Computed values

Compound	Symmetry	System	expt.	Method	Result
HfZr₂GeO₈	Pmm2	-	-	HSE06@PBE	calculated VBM–CBM gap 2.4 eV
gamma′-Co₄N	-	-	-	PBEsol	calculated VBM–CBM gap 0.0 eV
Pt₂Ni₂GeSi₃	Pm	-1% biaxial strain parallel to (010)	-	PBE	calculated VBM–CBM gap 0.0 eV
PtNiGeSi	P2₁/m	-	-	PBE	cell length a 5.375 Å; lattice parameter b 3.575 Å; unit cell dimension c 6.093 Å; calculated density 10.05 g/cm3; mean nearest-neighbour (NN) spacing 2.387 Å; ∠(a, c) of the conventional cell 90.03 degrees
Hf₃Si₃N₈	R3̄m	-	-	GLLB-SC	electron band mass 0.58 m0
PbZrO₃	Amm2	(001)-plane biaxial strain: +2.4%, cell clamped out of plane	-	PBEsol	calculated direct band gap 2.837 eV
YSc₂InN₄	P2/m	strained +3% in shear between [100] and [010]	-	PBEsol	mean nearest-neighbour (NN) spacing 2.261 Å; minimum distance from N to its nearest neighbors 2.231 Å; longest center-to-vertex distance in the N coordination polyhedron 2.398 Å
Sc₂O₃	R3̄c	-	Sc2O3 (Ia-3): formation enthalpy = -1908 kJ/mol, or -3.956 eV/atom (298 K, Kubaschewski thermochemical tables)	MACE-MPA-0 (machine-learned potential)	formation energy from the elements -3.7 eV per atom